Calculated properties

Co2PtNiAl2 in P-4m2 by DFT-HSE06 => density of states N(E) averaged over approximately EF ± 0.4 eV 0.370 states/eV per atom
tetragonal LuTi₂Al₄ in I4/mmm by DFT (LDA) => density of states N(E) averaged over approximately EF ± 0.4 eV 0.935 states/eV per atom
monoclinic Y₂ZrC₂N in C2/m by DFT-PBEsol => density of states N(E) averaged over approximately EF ± 0.4 eV 0.403 states/eV per atom, arithmetic mean of the Voigt and Reuss shear moduli 107.9 GPa, E_Hill 267.9 GPa, ω_max(Γ) of the simulation cell 577.1 cm⁻¹, ΔE_mix vs. P3̄m1 Y₂ZrN₃ and P3̄m1 Y₂ZrC₃ 1.092 meV per atom, Voigt-Reuss-Hill Poisson ratio ν_VRH 0.241
orthorhombic TiRu₃O₈ in Immm by DFT-HSE06 => density of states N(E) averaged over approximately EF ± 0.4 eV 0.397 states/eV per atom
trigonal B₅AlN₄As₂ in P3m1 by DFT-r2SCAN => density of states N(E) averaged over approximately EF ± 0.4 eV 0.091 states/eV per atom
monoclinic Ba₂Bi₃ in C2/m by optPBE-vdW => density of states N(E) averaged over approximately EF ± 0.4 eV 0.456 states/eV per atom
orthorhombic SrAgCuSi₂ in F222 by LAK => density of states N(E) averaged over approximately EF ± 0.4 eV 0.313 states/eV per atom
Pt5S3Se5Te2 in P3m1, at 4 GPa by BEEF-vdW => density of states N(E) averaged over approximately EF ± 0.4 eV 0.309 states/eV per atom
tetragonal RhCd₂Zn₃ in P4/mmm by rev-vdW-DF2 => density of states N(E) averaged over approximately EF ± 0.4 eV 0.338 states/eV per atom
BaMn2Pb2 in Fmmm by DFT-r2SCAN => density of states N(E) averaged over approximately EF ± 0.4 eV 0.387 states/eV per atom, spin polarisation in the vicinity of the Fermi level 5.10 %, ω_max(Γ) of the simulation cell 174.3 cm⁻¹, maximum site-projected spin moment 4.303 μ_B
orthorhombic indium metal in Cmcm by DFT-PBEsol => density of states N(E) averaged over approximately EF ± 0.4 eV 0.465 states/eV per atom, direction-averaged ωp 10.09 eV, product of resistivity and electron mean free path, averaged over directions 7.361 10⁻¹⁶ Ω m²; vs experiment: In (I4/mmm): plasma energy 10.9 eV (unrestricted Drude plus two-Lorentz fit)
monoclinic HfNbSe₄ in P2/m by optPBE-vdW => density of states N(E) averaged over approximately EF ± 0.4 eV 0.482 states/eV per atom
tetragonal CaFeCoSi₂ in I4̄m2 by HSEsol => density of states N(E) averaged over approximately EF ± 0.4 eV 0.341 states/eV per atom, ω_max(Γ) of the simulation cell 448.3 cm⁻¹, ΔE_mix vs. I4/mmm CaFe₂Si₂ and I4/mmm CaCo₂Si₂ 140.5 meV per atom
tetragonal CeFe₂P₂ in I4/mmm by DFT-r2SCAN => density of states N(E) averaged over approximately EF ± 0.4 eV 1.017 states/eV per atom
hexagonal vanadium diboride by LDA (VWN) => density of states N(E) averaged over approximately EF ± 0.4 eV 0.403 states/eV per atom
Fe3GaSi2 in P6/mmm, -0.8% biaxial strain in the (0001) plane by HSE03 => density of states N(E) averaged over approximately EF ± 0.4 eV 0.291 states/eV per atom, maximum site-projected spin moment 2.585 μ_B, strain-induced change in total energy 1.833 meV per atom, average of the two in-plane principal stresses (tension taken as positive) -2.726 GPa